Calculated properties

Calculations on Li₂Nb₂FeRuPb₂ in #115 ((2+2) SL) with BEEF-vdW (remark: doubtful) yield a mean electron effective mass of 0.45 electron masses.
Calculations on V5Cr in Cmmm with TPSS yield a density of states within about 0.4 eV of the Fermi level of 1.385 states/eV per atom.
With r²SCAN+rVV10, we obtain for orthorhombic TiNiSi in #62 a formation energy of -0.89 eV per atom.
Calculations on CaSn₂S₃ in #164 with DFT-PBEsol yield a mean electron effective mass of 0.19 electron masses.
With PBEsol+DMFT, we obtain for HfNi₂Si₂ in #139 a calculated band gap of 0.00 eV.
With PBEsol+DMFT, we obtain for SmMnGa in P4/nmm a largest lasting moment of a d shell in the paramagnet of 3.017 μB and a largest instantaneous moment of a d shell of 3.315 μB.
Calculations on Ta₄ReWMnCr in #25 ((1+1) SL) with PET-OMat-S (machine-learned potential) yield a shear modulus (Hill average) of 96.76 GPa, a Young's modulus (Hill average) of 255.7 GPa, a highest zone-centre vibration of the computed cell of 265.4 cm⁻¹, a Poisson's ratio (Hill average) of 0.322, a longitudinal speed of sound in a polycrystal of 4.821 km/s and a transverse speed of sound in a polycrystal of 2.473 km/s.
Calculations on Sc4Au2TlCd in P4/mmm (1 + 1 superlattice) with TM (remark: doubtful: it includes the strain energy of another functional's geometry) yield a formation energy of -0.51 eV per atom.
With DFT-r2SCAN, we obtain for FeRuSi4 in P4/mmm (1 + 1 superlattice) a formation energy of -0.26 eV per atom.
With DFT-r2SCAN, we obtain for ZrTaC₂ in #166 ((2+2) SL) a bulk modulus of 282 GPa.
With DFT-r2SCAN, we obtain for Ta₄W₂TiAl in #123 ((1+1) SL) a formation energy of -0.08 eV per atom.
Calculations on HfTiFe₈Zn₂ in #115 ((1+1) SL) with DFT-PBEsol (remark: doubtful) yield a formation energy of -0.20 eV per atom.
Calculations on SrCaTi₂O₆ in #123 ((1+1) SL) with DFT-r2SCAN (remark: doubtful: two programs disagree under PBEsol) yield an extinction coefficient at 193 nm of 0.852.
Calculations on ZrTiIr₄Cu₂ in #123 ((2+2) SL) with MS-PBEl (remark: doubtful: it includes the strain energy of another functional's geometry) yield a formation energy of -0.53 eV per atom.
With mTASK, we obtain for CsCN (cesium cyanide) in #160 a median energy of the optical transitions of 15.05 eV.
Calculations on scheelite-type calcium molybdate in #88 with DFT-PBEsol yield a volume of 12.7 Å³ per atom. Experiment gives it a volume of 12.98 Å³/atom (diffraction).